Simulation summary

GeSi13 (R3m, no. 160), uniaxial [1-100] strain of -1%
functional: GFN1-xTB (tight binding)
volume: 22.0 Å³ per atom

ordered Ge0.125Si0.875 (Pmm2, no. 25), external pressure of 4 GPa
functional: PBEsol
volume: 19.6 Å³ per atom

NaF (sodium fluoride) (F-43m, no. 216)
functional: r²SCAN+rVV10
volume: 15.9 Å³ per atom
measured: NaF (Fm-3m): volume = 12.44 Å³/atom (303 K, diffraction)

Ag2GaAlO4 (C2/m)
functional: SevenNet-l3i5 (machine-learned potential)
volume: 11.3 Å³ per atom

ordered ZnSn0.5Ge0.5O3 (R3, no. 146), biaxially strained by +0.75% in the (10-10) plane
functional: MACE-MPA-0+D3(BJ) (machine-learned potential)
volume: 10.7 Å³ per atom

Bi2TiAlO6 (Fm-3m)
functional: SevenNet-0 (machine-learned potential)
volume: 11.9 Å³ per atom

AlBN2 (P-6m2, no. 187), external pressure of 1 GPa
functional: PBE+D3(BJ)
volume: 11.7 Å³ per atom

Hf3SrBa2O9 (Cmmm, no. 65), external pressure of 20 GPa
functional: PBEsol
volume: 12.9 Å³ per atom

3C-carborundum, uniaxial [110] strain of +2%
functional: PW91
volume: 10.7 Å³ per atom
measured: unstrained SiC (F-43m): volume = 10.35 Å³/atom (diffraction)

Al2Hg3S6 (R3, no. 146)
functional: r2SCAN
volume: 24.5 Å³ per atom

Ge3C (P-4m2, no. 115), uniaxial [100] strain of -1%
functional: GFN1-xTB (tight binding)
volume: 18.2 Å³ per atom

RuMoRbAs2 (I-4m2, no. 119), uniaxial [110] strain of +2.4%
functional: PBE
volume: 23.6 Å³ per atom

rhombohedral Sn2K2O3
functional: LDA
volume: 19.7 Å³ per atom
measured: volume = 21.28 Å³/atom (diffraction)

Ba2CaWO6 (barium calcium tungsten oxide) (I4/m, no. 87), biaxially strained by -3% in the (110) plane
functional: PBEsol
volume: 14.1 Å³ per atom
measured: unstrained Ba2CaWO6 (I4/m): volume = 14.81 Å³/atom (diffraction)

RbP2BiSe6 (P21, no. 4)
functional: PET-OMat-S (machine-learned potential)
volume: 30.7 Å³ per atom

Nb3Sn (niobium-three-tin) (P63/mmc, no. 194)
functional: PBE
volume: 19.4 Å³ per atom
measured: Nb3Sn (Pm-3n): volume = 18.64 Å³/atom (diffraction)

Co4GaGe3 (R3), +1% biaxial strain in the (11-20) plane
functional: CHGNet 0.3.0 (machine-learned potential)
volume: 12.5 Å³ per atom

ZnPbF4 (Cmc21, no. 36)
functional: r²SCAN+rVV10
volume: 13.6 Å³ per atom

GeSi3 (P3m1), +1.2% biaxial strain in the (0001) plane
functional: Tersoff (force field)
volume: 21.0 Å³ per atom

NbVCN (P3m1, no. 156)
functional: PET-OMat-S (machine-learned potential)
volume: 10.0 Å³ per atom

MgZnF4 (Cmmm), -1.6% uniaxial strain along [010]
functional: PET-MAD-S 1.6 (machine-learned potential)
volume: 11.1 Å³ per atom

GeSi2O6 (C222), +2% uniaxial strain along [001]
functional: PET-OMat-S (machine-learned potential)
volume: 14.9 Å³ per atom

ordered Ge0.2Si0.8C (I-4, no. 82)
functional: SevenNet-l3i5 (machine-learned potential)
volume: 10.9 Å³ per atom

B1 sodium bromide, biaxially strained by -0.75% in the (111) plane
functional: PBE+SOC
volume: 27.2 Å³ per atom
measured: unstrained NaBr (Fm-3m): volume = 26.64 Å³/atom (diffraction)

ordered Mo0.75W0.25S2 (Imm2, no. 44), biaxially strained by +1% in the (010) plane
functional: GFN1-xTB (tight binding)
remark: doubtful: it relaxed to a cell whose proportions differ from the given one's by over 8%
volume: 17.9 Å³ per atom

MgMnGe (P4/nmm), -2.25% uniaxial strain along [001]
functional: PET-OMat-S (machine-learned potential)
volume: 16.1 Å³ per atom
measured: unstrained MgMnGe (P4/nmm): volume = 17.21 Å³/atom (diffraction)

Ga5InN6 (Cm, no. 8), uniaxial [001] strain of +3%
functional: PET-OMAD-S (machine-learned potential)
volume: 12.2 Å³ per atom

Hf3Nb3C4 (P3m1), at 5 GPa
functional: MACE-MPA-0 (machine-learned potential)
volume: 14.0 Å³ per atom

Al2Ti5C3 (R-3m, no. 166), uniaxial [0001] strain of +0.5%
functional: PBE
volume: 13.3 Å³ per atom

GaYN2 (P3m1, no. 156), biaxially strained by -2.4% in the (0001) plane
functional: PBE
volume: 14.9 Å³ per atom

MoTiLi2O6 (R3, no. 146)
functional: PBEsol
volume: 10.4 Å³ per atom

Zn3SSe2 (P3m1, no. 156)
functional: Stillinger-Weber (force field)
volume: 21.9 Å³ per atom